- NaSrAs (F-43m, no. 216), (110) surface, d_slab = 15.1 Å: MACE-MPA-0 (machine-learned potential) γ_surf 0.51 J m-2
- ordered ScZr1.5Ti1.5P2 (Pmm2, no. 25): HSE06 density of states within about 0.4 eV of the Fermi energy 0.535 states/eV per atom
- CaGe2P2 (R-3m, no. 166): rVV10 bulk modulus 48 GPa
- MgLi3 (Pm-3m, no. 221), mercury-on-lithium substitution, 1 of 24 replaced: PBEsol a-axis lattice constant 4.277 angstrom, average distance from the dopant site to its 12 nearest neighbors 2.956 angstrom, relative variation of the volume per atom -1.677 %
- Ba4Au3Zn (Pmm2, no. 25), indium-on-zinc substitution, 1 of 4 replaced: PBEsol density of states within about 0.4 eV of the Fermi energy 0.732 states/eV per atom
- Pt2Fe3Si2 (C2/m, no. 12): r²SCAN bulk modulus 177 GPa
- MnAsSe, film, in (001) orientation,, roughly 8 angstroms thick, using the ordered phase's crystallographic axes: PBEsol work function φ 4.87 eV
- Ga6Se5S, sheet: HSE06 computed max. energy gap near E_F 2.942 eV, computed energy gap between occupied and unoccupied states 2.942 eV
- MnCo5 (P4/mmm, no. 123): HSE06 density of states within about 0.2 eV of the Fermi energy 0.288 states/eV per atom, spin polarisation in the vicinity of the Fermi level -31.00 %, maximum atom-resolved spin moment 3.682 μ_B
- LiAlSe2 (Pna21, no. 33): HSE06 computed electronic band gap 4.17 eV; vs measured: band gap = 3.6 eV (powder, optical band gap)
- Ti2ZnO (Cmcm), (001) surface, 4.1 Å film: HSE06 work function φ 3.55 eV
- AgBO2 (C2/c, no. 15): r²SCAN formation enthalpy -1.63 eV per atom